Computed values

Task: estimate the SevenNet-0 (machine-learned potential) result for Ba2Mg2O2SeTe [P3m1, No. 156].
Answer: volume 27 Å³ per atom

Task: estimate the PET-OMat-S (machine-learned potential) result for In3Al2N4As [R3m, No. 160] (remark: without LO-TO splitting).
Answer: top optical phonon 725 cm⁻¹

Task: estimate the rVV10 result for Pt3S4Se2 [P3m1, No. 156].
Answer: lowest optical phonon at the zone centre (negative if imaginary) 29.16 cm⁻¹

Task: estimate the DFT (PBEsol) result for the indium aluminum nitride InAl6N7 [R3m, No. 160] (+0.5% uniaxial strain along [0001]).
Answer: volume 11 Å³ per atom

Q: What does r²SCAN+D3(BJ)-ATM give for ordered ZnS0.6Te0.4 [R3m, No. 160] (remark: doubtful: it includes the strain energy of another functional's geometry)?
A: The energy of formation is -0.8 eV per atom.

Task: estimate the DFT (r2SCAN) result for the strontium tin nitride SrSnN [P4/nmm, No. 129].
Answer: resistivity times mean free path, ρλ (along c) 143.1 10⁻¹⁶ Ω m²

Task: estimate the DFT (r2SCAN) result for the niobium vanadium silicide Nb2VSi2 [P4/mbm, No. 127].
Answer: lattice constant a 6.506 Å, lattice constant c 3.538 Å, density 6.495 g/cm³ and mean distance to the nearest neighbour 2.484 Å

Q: What does DFT (r2SCAN) give for the thallium tin telluride Tl2SnTe [I-42d, No. 122]?
A: The calculated band gap is 0.0 eV.

Task: estimate the DFT (LDA) result for NbNiCuAl [F-43m].
Answer: energy of formation -0.3 eV per atom

Task: estimate the AM05 result for the rubidium silver thorium oxide Rb2Ag2ThO4 [C2/m, No. 12].
Answer: calculated smallest direct gap 2.354 eV

Q: What does DFT (PBEsol) give for MgPd2Ag [P4/mmm]?
A: The volume is 15 Å³ per atom.

Q: What does r²SCAN+rVV10 give for the calcium yttrium copper silicide CaYCuSi [F-43m, No. 216]?
A: The density of states within about 0.2 eV of the Fermi level is 0.395 states/eV per atom and the mean Fermi velocity is 4.732 10⁵ m/s.

Task: estimate the r²SCAN+SOC result for IrAg7 intermetallic [Fm-3m, No. 225] (-1.5% biaxial strain in the (001) plane).
Answer: density of states within about 0.2 eV of the Fermi level 0.395 states/eV per atom, energy relative to the unstrained cell 2.630 meV/atom and mean in-plane stress, positive in tension -1.728 GPa

Measurements on unstrained MnGaGe (P4/nmm) find a = 3.966, c = 5.885 Å.
Q: What does DFT (r2SCAN) give for the manganese gallium germanide MnGaGe [P4/nmm, No. 129] (-3.6% biaxial strain in the (100) plane)?
A: The lattice constant c is 5.683 Å, the density is 7.267 g/cm³, the mean distance to the nearest neighbour is 2.446 Å, the shortest distance from Ga to its first shell of neighbours is 2.416 Å, the longest distance from Ga to its first shell of neighbours is 2.820 Å and the strain normal to the (100) plane is 2.168 %.

Task: estimate the HISS result for MgYAu2 intermetallic [Fm-3m, No. 225].
Answer: density of states within about 0.2 eV of the Fermi level 0.482 states/eV per atom and mean Fermi velocity 8.746 10⁵ m/s

Task: estimate the PBEsol+U result for SrPdO3 [P63mc].
Answer: volume 14 Å³ per atom

Task: estimate the DFT (r2SCAN) result for La2AgP2O [C2/m, No. 12].
Answer: hole mass (harmonic mean over directions) 0.611 m_e

Q: What does DFT (r2SCAN) give for the cesium gold arsenide Cs2AuAs [Cmcm, No. 63] (at 4 GPa) (remark: doubtful)?
A: The mean electronic relative permittivity is 7.325 and the long-wavelength refractive index (mean over directions) is 2.706.

Q: What does PET-OMat-S (machine-learned potential) give for Ga2BN2Sb [Cm, No. 8]?
A: The energy of formation is -0.2 eV per atom.

Task: estimate the r²SCAN+rVV10 result for ordered Mg0.25Cd0.25Zn0.5O [Pmm2, No. 25].
Answer: volume 13 Å³ per atom

Task: estimate the DFT (r2SCAN) result for AgCdBi intermetallic [C2/m, No. 12].
Answer: calculated band gap 0.0 eV

Task: estimate the SCAN+rVV10 result for ordered Cd0.75Zn0.25Te [Pm, No. 6] (remark: doubtful: it includes the strain energy of another functional's geometry).
Answer: energy of formation -0.4 eV per atom

Q: What does hybrid DFT (HSE06) give for CdY2SiO6 [R-3, No. 148]?
A: The energy of formation is -2.8 eV per atom.

Q: What does AM05 give for Sn4S3Se [C2/m]?
A: The volume is 24 Å³ per atom.